DFT results

compound  symmetry  system  theory  remark  result  experiment
trigonal Zn3SSeTe  P3m1  -  SevenNet-l3i5 (machine-learned potential)  -  elastic modulus C44 16.38 GPa; Poisson's ratio (Voigt–Reuss–Hill average) 0.344; longitudinal sound speed in the polycrystalline material 3.951 km s⁻¹; polycrystalline shear wave velocity 1.925 km s⁻¹; Debye temperature derived from elastic moduli 221.8 K  -
orthorhombic In3GaP3Sb  Pmm2  [001]–[100] shear strain: +1.12%  GGA-PBEsol  -  avg. NN distance rNN 2.501 Å; smallest first-neighbour distance of antimony 2.742 Å; longest Sb bond length in the first coordination shell 2.760 Å  -
hexagonal intermetallic LaAg2  P6/mmm  -  r²SCAN  -  minimum optical phonon frequency ω_min at the Γ point (imaginary modes negative) 74.61 cm⁻¹  -
hcp Co  P63/mmc  [0001] axis strained uniaxially by +2%  LDA  -  magnetic moment 1.54 μ_B/atom  unstrained Co (hcp, P63/mmc): saturation moment per atom = 1.7 μB
hexagonal tantalum niobium phosphide TaNb4P5  P-6m2  biaxially strained by -2% in the (0001) plane  GGA-PBE  -  calculated band-gap energy 0.00 eV  -
CaMg2Bi2  P-3m1  -  GGA-PBE  -  harmonic mean of the directional hole effective masses 0.084 m₀; VRH shear modulus G 22.40 GPa; Young's modulus (Voigt–Reuss–Hill average) 55.47 GPa; elastic modulus C11 67.90 GPa; elastic modulus C12 23.96 GPa  hole mass = 0.46 m_e (single crystal, density-of-states mass from room-temperature Seebeck and Hall data)
trigonal MgZn5Se3Te3  P3m1  -  WC  -  formation enthalpy -0.47 eV per atom  -
TiNb3C2N2  P-6m2  -  GGA-PBE  -  unit cell dimension a 3.039 Å; c-axis length 10.73 Å; ρ 7.327 g/cm3; avg. NN distance rNN 2.187 Å  -
WMoS4  P-3m1  -  LDA  doubtful: it includes the strain energy of another functional's geometry  formation enthalpy -1.15 eV per atom  -
copper bismuth chloride CuBiCl4  -  2D sheet  HSE  -  E_vac − E_CBM 3.88 eV  -
tetragonal indium gallium telluride InGaTe2  I4cm  -  SCAN  doubtful: it includes the strain energy of another functional's geometry  energy relative to the P3m1 phase 73.34 meV per atom  -
orthorhombic FeSeS  Pmn21  biaxially strained by -2.4% in the (100) plane  PET-OMAD-S (machine-learned potential)  without LO-TO splitting  highest optical phonon frequency at Γ 438 cm⁻¹  -
trigonal cadmium mercury selenide Cd3HgSe4  P3m1  -  PET-OMAD-S (machine-learned potential)  -  minimum optical phonon frequency ω_min at the Γ point (imaginary modes negative) 21.06 cm⁻¹  -
trigonal ruthenium platinum nickel silicide RuPtNiSi6  P3m1  -  PET-OMat-S (machine-learned potential)  -  formation enthalpy -0.38 eV per atom  -
monoclinic SbGaSe2Te  C2/m  biaxially strained by +3% in the (100) plane  PBE+D3(BJ)  -  average in-plane stress (tensile positive) 2.074 GPa  -
cubic intermetallic CoPtNi6  Fm-3m  -  GGA-PBEsol  -  magnetic moment 0.74 μ_B/atom  -